Simulation summary

ordered Hf2PtAl0.5Ga0.5 in Pmmm, superlattice with 1/1 periodicity by PBEsol -> volume 17.6 Å³/atom
alpha-Fe by MS2 -> volume 11.0 Å³/atom [expt.: volume = 11.73 Å³/atom (diffraction)]
CdCl2, sheet, two layers, turned 180°, Cl over Cd by LDA -> binding energy of the two layers 0.113 J/m²
AsSbSe2Te, two-dimensional crystal by PBE+D3(BJ) (remark: doubtful) -> ionization potential 5.42 eV
Hf2CN in P4/nmm, superlattice with 4/4 periodicity by PET-MAD-S 1.6 (machine-learned potential) -> volume 12.1 Å³/atom
Cd2AsH in P4/mmm by SCAN -> density of states within about 0.4 eV of the Fermi level 0.214 states/eV per atom
AlAsS2Se2 in P-4 by PET-MAD-S 1.6+D3(BJ) (machine-learned potential) -> elastic constant C44 8.56 GPa, highest zone-centre vibration of the computed cell 482.2 cm⁻¹
TiSSe, two-dimensional crystal, bilayer, one layer rotated by 180°, Se directly above S by r2SCAN -> density of states within about 0.2 eV of the Fermi level 0.186 states/eV per atom
AlTi2N in P63/mmc by PET-MAD-S 1.6 (machine-learned potential) -> formation energy -1.31 eV/atom
ordered In0.25Ga0.25Al0.5N in I-4, superlattice with 1/1 periodicity by AM05 -> volume 11.8 Å³/atom
BiInPBr, two-dimensional crystal, bilayer, one layer rotated by 180°, Bi directly above In by PBE+D3(BJ) (remark: doubtful) -> work function 5.03 eV
ordered Zr0.5Ti0.5SeS in P-3m1, superlattice with 2/2 periodicity by r2SCAN+rVV10 -> density of states within about 0.4 eV of the Fermi level 0.139 states/eV per atom
In2SeS, sheet by PBE+D2 -> computed smallest direct gap 1.846 eV
LuCsSeS in P2/m, superlattice with 1/1 periodicity by SevenNet-l3i5 (machine-learned potential) -> formation energy -1.75 eV/atom
Ni2CrTiSb2 in R3m by SevenNet-l3i5 (machine-learned potential) -> volume 17.4 Å³/atom
BiScSe2Te, two-dimensional crystal, bilayer, one layer rotated by 180°, Te directly above Sc by PET-OMAD-S+D3(BJ) (machine-learned potential) -> binding energy of the two layers 0.722 J/m²